Calculations on M-NdTaO4 with r²SCAN yield a static k value of 20.0. When it is measured, the static permittivity is 18.7 (M-type fergusonite, I2/a, ceramic, 300 K, infrared reflectivity fit).